Computed values

Q: What does DFT-r2SCAN give for delta-MoN (P63mc) (-3% uniaxial strain along [1-100], other dimensions held) (remark: doubtful: the cells may differ in a second way, such as a distortion that only some of them made, so their differences needn't come from the stated change)?
A: The density of states N(E) averaged over approximately E_F ± 0.4 eV is 0.385 states/eV per atom, the ΔE vs. the undeformed cell is 15.50 meV atom⁻¹ and the uniaxial stress σ (positive in tension) is -19.17 GPa.

Q: What does DFT-r2SCAN give for CaZrO3 (P4mm)?
A: The volume is 14 Å3/atom.
In the lab, CaZrO3 (Pm-3m) shows a volume of 12.99 Å³/atom (diffraction).